DFT (r2SCAN) run on LaCoPb (P4/nmm) (remark: doubtful) finished: c44 = 18.28 GPa, μ_orb of the most magnetic element = 0.101 Bohr magnetons, Poisson's ratio from the Hill-averaged bulk and shear moduli = 0.269
PET-OMat-S (machine-learned potential) run on La4AsTe3 (No. 166) finished: c44 = 45.30 GPa, Poisson's ratio from the Hill-averaged bulk and shear moduli = 0.299, aggregate compressional wave velocity V_P = 3.748 km/s, polycrystalline transverse sound velocity = 2.008 km/s, elastic-constant Debye temperature T_D = 208.3 K
PET-OMAD-S (machine-learned potential) run on TiHfCN (P4/mmm) finished: c44 = 141.9 GPa, Poisson's ratio from the Hill-averaged bulk and shear moduli = 0.218, aggregate compressional wave velocity V_P = 7.076 km/s, polycrystalline transverse sound velocity = 4.250 km/s, elastic-constant Debye temperature T_D = 634.4 K; vs experiment: TiHfCN (alloy, Fm-3m): Poisson's ratio = 0.21 (sound velocity)
SevenNet-l3i5+D3(BJ) (machine-learned potential) run on Ca4PdS6 (No. 167) finished: c44 = 26.39 GPa, Poisson's ratio from the Hill-averaged bulk and shear moduli = 0.314, aggregate compressional wave velocity V_P = 5.180 km/s, polycrystalline transverse sound velocity = 2.697 km/s, elastic-constant Debye temperature T_D = 327.7 K
PET-MAD-S 1.6 (machine-learned potential) run on GaAl4N2As3 (No. 119), cell parameters taken from InAl4N2As3 finished: c44 = 71.88 GPa, Poisson's ratio from the Hill-averaged bulk and shear moduli = 0.207, aggregate compressional wave velocity V_P = 6.192 km/s, polycrystalline transverse sound velocity = 3.764 km/s, elastic-constant Debye temperature T_D = 474.3 K
PET-OMat-S (machine-learned potential) run on CaAuZn2Ge (No. 107) finished: c44 = 26.16 GPa, Poisson's ratio from the Hill-averaged bulk and shear moduli = 0.349, aggregate compressional wave velocity V_P = 3.625 km/s, polycrystalline transverse sound velocity = 1.746 km/s, elastic-constant Debye temperature T_D = 215.6 K
PET-OMat-S (machine-learned potential) run on Hf3RuCo2 (No. 164) finished: c44 = 71.43 GPa, Poisson's ratio from the Hill-averaged bulk and shear moduli = 0.312, aggregate compressional wave velocity V_P = 4.450 km/s, polycrystalline transverse sound velocity = 2.328 km/s, elastic-constant Debye temperature T_D = 305.9 K
SevenNet-0 (machine-learned potential) run on Ca2ReRh3 (R-3m) finished: c44 = 24.08 GPa, highest Γ-point phonon frequency of the simulation cell = 202.9 cm⁻¹, Poisson's ratio from the Hill-averaged bulk and shear moduli = 0.401, aggregate compressional wave velocity V_P = 4.452 km/s, polycrystalline transverse sound velocity = 1.809 km/s, elastic-constant Debye temperature T_D = 230.3 K
MACE-MPA-0 (machine-learned potential) run on Fe5Te4 (No. 87) finished: c44 = 28.79 GPa, Poisson's ratio from the Hill-averaged bulk and shear moduli = 0.290, aggregate compressional wave velocity V_P = 3.474 km/s, polycrystalline transverse sound velocity = 1.890 km/s, elastic-constant Debye temperature T_D = 231.0 K
DFT-PBEsol run on Pt7Co (No. 225) finished: c44 = 109.7 GPa, largest atomic spin magnetic moment = 2.110 Bohr magnetons, Poisson's ratio from the Hill-averaged bulk and shear moduli = 0.351, aggregate compressional wave velocity V_P = 4.440 km/s, polycrystalline transverse sound velocity = 2.125 km/s, elastic-constant Debye temperature T_D = 291.0 K
PET-OMat-S (machine-learned potential) run on W3Si5C8 (No. 156) finished: c44 = 75.36 GPa, Poisson's ratio from the Hill-averaged bulk and shear moduli = 0.301, aggregate compressional wave velocity V_P = 6.982 km/s, polycrystalline transverse sound velocity = 3.724 km/s, elastic-constant Debye temperature T_D = 549.9 K
PET-OMat-S (machine-learned potential) run on Co6HfGe4 (No. 187) finished: c44 = 102.1 GPa, Poisson's ratio from the Hill-averaged bulk and shear moduli = 0.301, aggregate compressional wave velocity V_P = 5.517 km/s, polycrystalline transverse sound velocity = 2.945 km/s, elastic-constant Debye temperature T_D = 416.8 K
PET-OMat-S (machine-learned potential) run on Zr4CrN5 (No. 166) finished: c44 = 156.5 GPa, Poisson's ratio from the Hill-averaged bulk and shear moduli = 0.258, aggregate compressional wave velocity V_P = 7.615 km/s, polycrystalline transverse sound velocity = 4.348 km/s, elastic-constant Debye temperature T_D = 639.0 K
MACE-MPA-0 (machine-learned potential) run on La4Al2O (No. 139) finished: c44 = 17.02 GPa, Poisson's ratio from the Hill-averaged bulk and shear moduli = 0.295
SevenNet-0 (machine-learned potential) run on FeCo2Ni9 (P4/mmm) finished: c44 = 94.92 GPa, Poisson's ratio from the Hill-averaged bulk and shear moduli = 0.347, aggregate compressional wave velocity V_P = 5.580 km/s, polycrystalline transverse sound velocity = 2.702 km/s, elastic-constant Debye temperature T_D = 407.2 K
MACE-MPA-0 (machine-learned potential) run on Ni12AlSi3 (No. 123) finished: c44 = 129.5 GPa, Poisson's ratio from the Hill-averaged bulk and shear moduli = 0.297, aggregate compressional wave velocity V_P = 6.369 km/s, polycrystalline transverse sound velocity = 3.422 km/s, elastic-constant Debye temperature T_D = 513.1 K
PET-OMat-S (machine-learned potential) run on HfMo8 (No. 139) finished: c44 = 82.29 GPa, Poisson's ratio from the Hill-averaged bulk and shear moduli = 0.313, aggregate compressional wave velocity V_P = 5.752 km/s, polycrystalline transverse sound velocity = 3.003 km/s, elastic-constant Debye temperature T_D = 394.7 K
SevenNet-l3i5 (machine-learned potential) run on Cs2MoBr5I (No. 107) finished: c44 = 4.21 GPa, Poisson's ratio from the Hill-averaged bulk and shear moduli = 0.300, aggregate compressional wave velocity V_P = 1.712 km/s, polycrystalline transverse sound velocity = 0.916 km/s, elastic-constant Debye temperature T_D = 89.58 K
PET-MAD-S 1.6 (machine-learned potential) run on TaV2C2 (R-3m) finished: c44 = 133.7 GPa, Poisson's ratio from the Hill-averaged bulk and shear moduli = 0.211, aggregate compressional wave velocity V_P = 6.984 km/s, polycrystalline transverse sound velocity = 4.225 km/s, elastic-constant Debye temperature T_D = 625.7 K
PET-MAD-S 1.6 (machine-learned potential) run on Pd4Ag2MgZn (No. 123) finished: c44 = 73.95 GPa, Poisson's ratio from the Hill-averaged bulk and shear moduli = 0.348, aggregate compressional wave velocity V_P = 4.125 km/s, polycrystalline transverse sound velocity = 1.992 km/s, elastic-constant Debye temperature T_D = 268.1 K
PET-OMAD-S+D3(BJ) (machine-learned potential) run on Ga6Se5S (No. 156) finished: c44 = 14.78 GPa, Poisson's ratio from the Hill-averaged bulk and shear moduli = 0.250
MACE-MPA-0 (machine-learned potential) run on MgMn4S3Se2 (No. 160) (remark: not the ground state) finished: c44 = 9.80 GPa, Poisson's ratio from the Hill-averaged bulk and shear moduli = 0.371, aggregate compressional wave velocity V_P = 4.073 km/s, polycrystalline transverse sound velocity = 1.845 km/s, elastic-constant Debye temperature T_D = 213.8 K
DFT (r2SCAN) run on TaCrAl6 (No. 123) (remark: doubtful) finished: c44 = 109.7 GPa, μ_orb of the most magnetic element = 0.012 Bohr magnetons, Poisson's ratio from the Hill-averaged bulk and shear moduli = 0.166, aggregate compressional wave velocity V_P = 6.942 km/s, polycrystalline transverse sound velocity = 4.393 km/s, elastic-constant Debye temperature T_D = 582.0 K
SevenNet-l3i5+D3(BJ) (machine-learned potential) run on zirconium germanate (No. 119) finished: c44 = 35.31 GPa, Poisson's ratio from the Hill-averaged bulk and shear moduli = 0.369, aggregate compressional wave velocity V_P = 6.881 km/s, polycrystalline transverse sound velocity = 3.132 km/s, elastic-constant Debye temperature T_D = 449.2 K